HSE06 run on BeCdGe2N4 [No. 82] finished: theoretical direct band gap = 2.99 eV, bandgap calculated with spin–orbit coupling (SOC) = 2.98 eV
HSE06+D3 run on chalcopyrite silver aluminum ditelluride finished: theoretical direct band gap = 2.31 eV, bandgap calculated with spin–orbit coupling (SOC) = 2.11 eV, ρ_calc = 5.54 g cm⁻³, formation energy with respect to competing phases = -28 meV/atom [experiment: band gap = 2.27 eV (chalcopyrite, 300 K), band gap = 2.3 eV]
HSE06 run on Cr2O(PO4) [C2/c] finished: theoretical direct band gap = 2.72 eV, ρ_calc = 4.00 g cm⁻³, formation energy with respect to competing phases = 21 meV/atom
HSE06 run on Bi14O16(SO2)(SO4)4 [C2] finished: theoretical direct band gap = 1.96 eV
HSE06 run on MnS4Y2 [No. 36] finished: theoretical direct band gap = 2.27 eV, ρ_calc = 3.97 g cm⁻³, formation energy with respect to competing phases = 39 meV/atom [experiment: density = 3.94 g/cm³ (MnY2S4 type)]
HSE06 run on NdSb3Te6 [R3m] (remark: 4f levels left out) finished: theoretical direct band gap = 0.67 eV
HSEsol run on Cs3NaPb4 [No. 63] finished: theoretical direct band gap = 1.12 eV, bandgap calculated with spin–orbit coupling (SOC) = 0.76 eV, ρ_calc = 5.96 g cm⁻³
HSE06 run on Gd3FeO6 [Cmc21] finished: theoretical direct band gap = 4.57 eV, ρ_calc = 7.44 g cm⁻³, formation energy with respect to competing phases = 3 meV/atom
HSE06 run on cubic perovskite rubidium germanium triiodide finished: theoretical direct band gap = 0.77 eV
HSE06 run on As3Be2Ge2P [No. 5] finished: theoretical direct band gap = 1.71 eV
HSE06 run on Ag2Ga2SSe3 [No. 5] finished: theoretical direct band gap = 1.67 eV, bandgap calculated with spin–orbit coupling (SOC) = 1.63 eV
HSE06 run on AsRhSb [No. 14] finished: theoretical direct band gap = 0.75 eV [experiment: band gap = 0.4 eV (ceramic, 300 to 500 K, approximate thermal gap, sintered sample, resistivity vs temperature)]